First-principles data

PET-MAD-S 1.6 (machine-learned potential) gives cubic boron monophosphide (uniaxial strain ε = -1.5% along [110]) an orientation-averaged phonon thermal conductivity at 300 K of 492.7 W m-1 K-1 and an average κL at 300 K (isotopically pure) of 544.7 W m-1 K-1. Experimentally, unstrained BP (F-43m) has a thermal conductivity of 490 W/(m K) (295 K, time-domain thermoreflectance).
revPBE gives cubic NbW (Pm-3m) a cell volume per atom of 17.3 Å^3/atom.
PET-OMat-S (machine-learned potential) predicts that cubic AlKSi (F-43m) (remark: without LO-TO splitting) has a maximum zone-center phonon frequency (no LO-TO splitting) of 283 1/cm.
PBEsol+SOC predicts that rhombohedral TlScSe2 (R-3m) has a computed band gap Eg of 0.48 eV.
RPBE gives orthorhombic ordered Si0.75Ge0.25O2 (Immm) a conduction-band effective mass of 0.46 m_0.
PBE gives rhombohedral Ti2HfB6 (R-3m) a cell volume per atom of 9.1 Å^3/atom.
r2SCAN gives orthorhombic PtIrMoW (Pmm2) a near-Fermi-level density of states (DOS, window half-width ≈ 0.2 eV) of 0.481 states/eV per atom, a mean Fermi velocity ⟨vF⟩ of 5.621 10⁵ m/s, a polycrystalline shear modulus in the Voigt-Reuss-Hill approximation of 185.4 GPa, an isotropic Young's modulus in the Voigt–Reuss–Hill (VRH) scheme of 468.1 GPa, a Drude plasma energy ħω_p averaged over directions of 5.510 eV and a ρ × λ (directional average) of 10.08 10⁻¹⁶ Ω m².
LDA gives ε-titanium dihydride (I4/mmm) (P = 12 GPa) an incompressibility of 205 GPa. Measurements on TiH2 (I4/mmm) find a bulk modulus of 146 GPa (powder, synchrotron X-ray diffraction in a diamond anvil cell to 34 GPa).
PET-OMAD-S (machine-learned potential) gives hexagonal rhodium aluminide (P63/mmc) an elastic stiffness constant C44 of 69.70 GPa, a Hill-averaged Poisson ratio of 0.334, a speed of sound (longitudinal, polycrystalline) of 5.725 km s⁻¹, a vt (polycrystal) of 2.857 km s⁻¹ and a Debye temperature from elastic wave velocities of 397.6 K.
PBEsol gives w-BN (P63mc) (+1.5% shear strain between [1-100] and [0001]) a computed direct gap Eg,dir of 8.248 eV. Measurements on BN (hexagonal (layered), P63/mmc) find a smallest direct gap of 6.42 eV (film, 300 K, photocurrent excitation spectroscopy).
PBE gives hexagonal VTaN2 (P-6m2) (fixed TaNbN2 cell) (remark: doubtful) a near-Fermi-level density of states (DOS, window half-width ≈ 0.2 eV) of 0.084 states/eV per atom.
HSE06@PBE gives tetragonal ZnCa2N2 (I4/mmm) a computed band gap Eg of 1.82 eV. Experimentally, it has a band gap of 1.6 eV (crystalline ZnCa2N2, powder).
GW (G₀W₀@PBE) predicts that trigonal ordered Sc0.5In0.5N (P3m1) (+3.6% biaxial strain parallel to (0001), zero out-of-plane strain) has a computed direct gap Eg,dir of 1.845 eV.
PBEsol predicts that trigonal NiIrRu2 (P3m1) has a near-Fermi-level density of states (DOS, window half-width ≈ 0.2 eV) of 1.000 states/eV per atom, a mean Fermi velocity ⟨vF⟩ of 3.948 10⁵ m/s, a polycrystalline shear modulus in the Voigt-Reuss-Hill approximation of 153.4 GPa, an isotropic Young's modulus in the Voigt–Reuss–Hill (VRH) scheme of 396.9 GPa, an elastic stiffness constant C11 of 574.5 GPa and an elastic stiffness constant C12 of 200.4 GPa.
PET-OMat-S (machine-learned potential) gives tetragonal ordered Sn0.125Si0.875 (P-4m2) a cell volume per atom of 22.1 Å^3/atom.
GFN1-xTB (tight binding) gives GeSi3 (P3m1) (-3% biaxial strain in the (0001) plane) a strain energy of 24.11 meV atom⁻¹ and an average in-plane stress (tensile positive) of -5.927 GPa.
PBEsol gives beta1-ZnPd a Debye temperature from elastic wave velocities of 329.2 K.
LDA predicts that tetragonal AlCu2Ti (P4mm) has a near-Fermi-level density of states (DOS, window half-width ≈ 0.2 eV) of 0.629 states/eV per atom and a mean Fermi velocity ⟨vF⟩ of 3.678 10⁵ m/s.
PET-OMAD-S (machine-learned potential) predicts that tetragonal IrAl2 (P4/mmm) has an incompressibility of 150 GPa.
PET-OMAD-S (machine-learned potential) predicts that CsCl-type LuAu has an incompressibility of 96 GPa.
r2SCAN gives KTaO3 (Pm-3m) (-3.6% biaxial strain in the (001) plane) (remark: doubtful) an orientationally averaged effective hole mass (harmonic average) of 1.416 m_0.
revPBE predicts that tetragonal Al2CuNi (P4/mmm) (remark: without LO-TO splitting) has a maximum zone-center phonon frequency (no LO-TO splitting) of 346 1/cm.
PBEsol gives spinel CdAl2S4 (Fd-3m) a softest optical mode frequency at q = 0 (negative if unstable) of 96.40 1/cm, an orientation-averaged phonon thermal conductivity at 300 K of 7.957 W m-1 K-1 and an average κL at 300 K (isotopically pure) of 8.049 W m-1 K-1.
PBEsol predicts that bcc barium metal has a resistivity ρ at 300 K of 30.3 μΩ cm. In experiments on it, the resistivity is 34.3 μΩ cm (300 K).
PBEsol gives rhombohedral ordered In0.25Al0.75Sb (R3m) an orientationally averaged effective hole mass (harmonic average) of 0.138 m_0, a polycrystalline shear modulus in the Voigt-Reuss-Hill approximation of 26.46 GPa, an isotropic Young's modulus in the Voigt–Reuss–Hill (VRH) scheme of 67.63 GPa, an elastic stiffness constant C11 of 90.62 GPa and an elastic stiffness constant C12 of 33.13 GPa.
PBEsol gives trigonal ZnBeS2 (P3m1) (uniaxial strain ε = +2% along [0001]) a lattice constant a of 3.578 Å, a c of 6.074 Å, a ρ of 3.415 g/cm3, an average distance from each atom to its closest neighbor of 2.169 Å, a shortest Zn nearest-neighbour distance of 2.278 Å and a longest Zn–X distance (X = first-shell neighbor) of 2.326 Å.
PBEsol predicts that tetragonal ordered Ti0.25Zr0.75N (I4/mmm) has a heat of formation of -1.88 eV atom⁻¹.
HSE06@PBE gives rock-salt calcium monoselenide (Fm-3m) (+2% biaxial strain parallel to (001), zero out-of-plane strain) a computed direct gap Eg,dir of 4.135 eV. In the lab, unstrained CaSe (NaCl structure, Fm-3m) shows a smallest direct gap of 4.9 eV (2 K, at X).
PBEsol gives B2 AuY (Pm-3m) an elastic stiffness constant C44 of 37.16 GPa, a Drude plasma energy ħω_p averaged over directions of 5.388 eV, a ρ × λ (directional average) of 11.75 10⁻¹⁶ Ω m², a Hill-averaged Poisson ratio of 0.349, a speed of sound (longitudinal, polycrystalline) of 3.625 km s⁻¹ and a vt (polycrystal) of 1.747 km s⁻¹.
HSE06 gives rock-salt cadmium(II) sulfide a computed band gap Eg of 1.24 eV. As measured, CdS (wurtzite, P63mc) has a band gap of 2.53 eV (300 K).
PBEsol gives trigonal MoSi3C4 (P3m1) a cell volume per atom of 10.9 Å^3/atom.
r2SCAN predicts that AuGa2 (Fm-3m) (+1.5% uniaxial strain along [001]) has a near-Fermi-level density of states (DOS, window half-width ≈ 0.2 eV) of 0.293 states/eV per atom, a mean Fermi velocity ⟨vF⟩ of 11.50 10⁵ m/s, a Drude plasma energy ħω_p averaged over directions of 7.723 eV, a ħω_p,ab of 7.616 eV, an intraband plasma frequency ωp (E ∥ c) of 7.931 eV and a ρ × λ (directional average) of 10.54 10⁻¹⁶ Ω m².